First-principles data

hafnium iron palladium antimonide (Hf2FePdSb2) in I-42d
functional: DD-r2SCANH+SOC
calculated band gap: 1.18 eV

Ti-Rh compound Ti2Rh3 in I4/mmm, (001) facet, 14.9 Å film
functional: HSE12
calculated band gap: 0.00 eV

In2AlGaSe3Te in Pm
functional: rSCAN
calculated band gap: 1.10 eV

Sc-Ag-Ga compound Sc3Ag2Ga4 in C2/m
functional: hybrid DFT (HSE06)
calculated band gap: 0.00 eV

TiB in Cmcm, (100) surface, 9.8 Å film
functional: hybrid DFT (HSE06)
calculated band gap: 0.00 eV
measured: bulk TiB (Pnma): band gap = 0 eV (a metal, no gap)

Pd-Zn-In compound PdZnIn4 in P4/mmm, (101) facet, 11.1 Å film
functional: hybrid DFT (HSE06)
calculated band gap: 0.00 eV

Y-Mn-Ga compound YMn2Ga4 in I4/mmm, (101) facet, 4.0 Å film
functional: PBEsol+DMFT
calculated band gap: 0.00 eV

Ca4YSe5 in I4/m
functional: hybrid DFT (HSE06)
calculated band gap: 0.00 eV

Sc-Ir-Al compound ScIrAl2, (001) thin film, about 14 Å thick (on the ordered crystal's own axes), with Si for the outermost Al
functional: hybrid DFT (HSE06)
calculated band gap: 0.00 eV

α-titanium in P63/mmc, (10-11) facet, 15.4 Å film
functional: hybrid DFT (HSE06)
calculated band gap: 0.00 eV
measured: bulk Ti (P63/mmc): band gap = 0 eV (a metal, no gap)

lanthanum antimonide (La2Sb) in P4/nmm, (101) facet, 16.4 Å film
functional: DFT (PBEsol)
calculated band gap: 0.00 eV
measured: bulk La2Sb (I4/mmm): band gap = 0 eV (a metal, no gap)

Mo2PtSe6 in C2/m
functional: mBEEF
calculated band gap: 0.00 eV

Pt-Ni-Cu compound Pt2Ni3Cu in P4/mmm
functional: PBEsol+DMFT
calculated band gap: 0.00 eV

Pd5Cu4 in I4/mmm
functional: hybrid DFT (HSE06)
calculated band gap: 0.00 eV

calcium zinc oxide (CaZnO2) in Pmmn
functional: WC
calculated band gap: 2.58 eV

Ru-Rh-Co-Al compound Ru3Rh2CoAl6 in Immm, (001) facet, 12.5 Å film
functional: r2SCAN+rVV10
calculated band gap: 0.00 eV